Simulation summary

When monoclinic ordered BiSbS1.5Se1.5 in Cm is calculated with PET-OMAD-S+D3(BJ) (machine-learned potential), the bulk modulus is 43 GPa.

When cubic ordered Zn0.75Cd0.25O in P-43m is calculated with AM05, the bulk modulus is 159 GPa.

We ran PET-OMat-S+D3(BJ) (machine-learned potential) on orthorhombic Na2SSe2 in Cmc21 and found that its bulk modulus is 27 GPa.

We ran PET-OMat-S (machine-learned potential) on K4Br3Cl in Im-3m and found that its bulk modulus is 16 GPa.

We ran r2SCAN on rhombohedral ordered Al0.5In0.5GaO3 in R3 and found that its bulk modulus is 218 GPa.

We ran PET-OMat-S (machine-learned potential) on Ta4Cr3WN8 in P-6m2 and found that its bulk modulus is 274 GPa.

When zinc-blende Si0.5Ge0.5 in F-43m is calculated with SevenNet-l3i5 (machine-learned potential), the bulk modulus is 79 GPa.

When monoclinic As2In3Sb in Cm is calculated with MACE-MPA-0 (machine-learned potential), the bulk modulus is 46 GPa.

When hexagonal Mo2N3W in P-6m2 is calculated with PET-MAD-S 1.6 (machine-learned potential), the bulk modulus is 296 GPa.

When rhombohedral BiSbSeTe2 in R3m is calculated with LDA, the bulk modulus is 45 GPa.

In experiments on Ge (Fd-3m), the bulk modulus is 77 GPa (diamond cubic). When diamond-cubic Ge in Fd-3m is calculated with PBEsol, the bulk modulus is 69 GPa.

We ran SevenNet-l3i5 (machine-learned potential) on cubic AlIrMnTa in F-43m and found that its bulk modulus is 185 GPa.

We ran PBEsol on tetragonal Ge3Si2Sn in I-4m2 and found that its bulk modulus is 71 GPa.

When In2SbAs in P-4m2 is calculated with PBE, the bulk modulus is 42 GPa.

When monoclinic Al3As3Ga2InP3 in Cm is calculated with GFN1-xTB (tight binding), the bulk modulus is 62 GPa.

When monoclinic AsPTa in C2/m is calculated with PET-OMat-S (machine-learned potential), the bulk modulus is 129 GPa.